Calculated properties

GaAl₂BN₄ [Amm2] was studied in HSE06@PBE, where its computed smallest direct gap equals 3.309 eV. CdZnW₂O₈ [P2] (+2% uniaxial strain along [010]) was studied in HSE06@PBE, where its computed smallest direct gap equals 4.760 eV. Within DFT-LDA, ScPb₂NbO₆ [Pmm2] (-1.6% uniaxial strain along [010]) is found to have a computed smallest direct gap of 2.166 eV. In experiments on unstrained ScPb2NbO6 (alloy, Pm-3m), the band gap is 3.2 eV (optical absorption edge). Zn2GeSiN4 [Pc] (+2.25% biaxial strain in the (001) plane) was studied in HSE06@PBE, where its computed smallest direct gap equals 3.888 eV.